Benchmark for C18H10Br2N2O4 (P21/c)

### Volume
| source | value | notes |
|---|---|---|
| HSE06+D3(BJ) | 11.57 Å³/atom | calculated |
| PET-OMat-S+D3(BJ) (machine-learned potential) | 10.51 Å³/atom | calculated |
| PET-MAD-S 1.6+D3(BJ) (machine-learned potential) | 11.13 Å³/atom | calculated |
| vdW-DF-cx | 11.1 Å³/atom | calculated |
| rVV10 | 10.55 Å³/atom | calculated |
| DFT-LDA | 10.45 Å³/atom | calculated |
| r2SCAN+D3(BJ) | 10.3 Å³/atom | calculated |
| r2SCAN+rVV10 | 10.86 Å³/atom | calculated |
| lab | 11.16 Å³/atom | 300 K, diffraction |